Simulation summary

* Al1 Ga1 S1 Se2 Te1 Zn1 (space group P1): r²SCAN (remark: without LO-TO splitting) highest Γ-point phonon frequency 402 cm-1
* In2Ga2S5Se (space group C2), -3% uniaxial strain along [100]: MACE-MPA-0 (machine-learned potential) lowest optical-branch frequency at the BZ center (negative for an imaginary mode) 43.06 cm-1
* Al4 Cu1 W1 (space group P4/mmm): r²SCAN density 5.770 g/cm^3, mean nearest-neighbour distance 2.513 Å, cell length a 3.954 Å, unit-cell parameter c 6.541 Å, mean distance between the tungsten site and the 8 closest atoms 2.649 Å
* Co6 Ta1 Ti1 (space group P4/mmm): LDA enthalpy of formation -0.3 eV/atom
* Br2 Cl1 Y1 (space group C2/m), +2.25% (001) biaxial strain, out-of-plane dimension fixed: r²SCAN calculated direct band gap 4.661 eV
* Cd2 Se1 Te1 (space group R3m): GW (G0W0@HSE06) calculated direct band gap 1.329 eV
* Sb1 Sn7 (space group I-42m): r²SCAN density of states N(E) averaged over approximately E_F ± 0.2 eV 0.467 states/eV per atom
* Au2 C1 (space group P63/mmc), with the lattice vectors of Au2B: HSE06 density of states N(E) averaged over approximately E_F ± 0.2 eV 0.371 states/eV per atom
* Mg2 Nb1 Pd3 (space group P4/mmm): PBEsol single-crystal elastic constant C33 159.4 GPa, single-crystal elastic constant C44 85.87 GPa, ν_VRH 0.304, isotropic aggregate V_P 5.068 km s⁻¹, polycrystalline shear wave velocity 2.691 km s⁻¹, Debye temperature from elastic constants 358.9 K
* Al2 Mg1 Se4 (space group I-42m): PET-OMAD-S (machine-learned potential) V/N 25 Å³ per atom
* Ge2 Hf1 Ta2 Zr1 (space group I4mm): BLYP density of states N(E) averaged over approximately E_F ± 0.2 eV 0.482 states/eV per atom
* As2 In3 P1 (space group P63mc): GFN1-xTB (tight binding) (remark: without LO-TO splitting) highest Γ-point phonon frequency 339 cm-1
* Al3 La1 (space group Pmmn): r²SCAN λ_ep 0.366, electronic mean free path at T = 300 K 8.881 nm
* Cd3 Hg2 S8 Zn3 (space group P3m1): PET-MAD-S 1.6+D3(BJ) (machine-learned potential) lowest optical-branch frequency at the BZ center (negative for an imaginary mode) 15.41 cm-1
* In1 Li1 Te2 (space group R-3m): PBEsol Debye temperature from elastic constants 205.6 K
* TlCaRhI6 (space group P312): PET-MAD-S 1.6 (machine-learned potential) (remark: without LO-TO splitting) highest Γ-point phonon frequency 198 cm-1
* Pb1 Pt1 S2 Se1 (space group C2/m): rVV10 density 6.902 g/cm^3, mean nearest-neighbour distance 2.475 Å, cell length a 15.63 Å, b 3.745 Å, unit-cell parameter c 9.510 Å, β (conventional cell) 109.5 °
* Mn1 Sn2 (space group P4/mmm): r²SCAN (remark: not the ground state) V/N 24 Å³ per atom; vs experiment: Mn1 Sn2 (I4/mcm): volume 20.13 Å³/atom (diffraction)
* Cu1 Ga2 Sc1 (space group R-3m): PET-MAD-S 1.6 (machine-learned potential) VRH shear modulus G 52.01 GPa, Young's modulus E in the Hill approximation 130.3 GPa, single-crystal elastic constant C11 184.4 GPa, single-crystal elastic constant C12 62.84 GPa, single-crystal elastic constant C13 43.52 GPa, single-crystal elastic constant C33 136.0 GPa
* Au2 Cs2 S1 Se3 (space group Amm2): PET-OMat-S (machine-learned potential) VRH shear modulus G 8.09 GPa, Young's modulus E in the Hill approximation 21.12 GPa, ν_VRH 0.305, isotropic aggregate V_P 2.235 km s⁻¹, polycrystalline shear wave velocity 1.183 km s⁻¹, Debye temperature from elastic constants 122.3 K
* Mo1 Si6 Ti2 (space group C222): rSCAN (remark: doubtful: it includes the strain energy of another functional's geometry) enthalpy of formation -0.5 eV/atom
* Al1 As4 Ga2 In1 (space group Amm2): TASK calculated direct band gap 1.419 eV
* As1 Ga2 In5 Sb6 (space group R3m): SOGGA (remark: doubtful: it includes the strain energy of another functional's geometry) enthalpy of formation 0.0 eV/atom
* BaZnTiSe4 (space group P4/nbm): r²SCAN electron effective mass 1.23 m_e
* Cu1 Gd1 Ge2 Mn1 (space group I-4m2): PBEsol+DMFT largest long-lived d-shell local moment in the paramagnetic state 2.944 Bohr magnetons, max. instantaneous d moment 3.221 Bohr magnetons
* RbC2N2Br (space group C2/m), -2.25% biaxial strain in the (001) plane: GW (G0W0@HSE06) calculated direct band gap 8.787 eV
* Ag2 Ca3 Cu1 (space group Cmmm): LDA enthalpy of formation -0.2 eV/atom
* Cd4 Se1 Te4 Zn1 (space group I-4m2), -1.5% (001) biaxial strain: HSE06 V/N 32 Å³ per atom
* NiAs-type PtSn (space group P63/mmc), +1.6% biaxial strain in the (11-20) plane, other dimensions held: WC lowest optical-branch frequency at the BZ center (negative for an imaginary mode) 66.61 cm-1
* beta-MoSi2 (space group P6222), -1.2% (10-10) biaxial strain: HSE06 calculated VBM–CBM gap 0.5 eV
* C1 N2 Si1 (space group Pmn21), +2% (001) biaxial strain: r²SCAN V/N 9 Å³ per atom
* Al1 Ga1 N1 Sb1 (space group Cc): HSE06 enthalpy of formation -0.3 eV/atom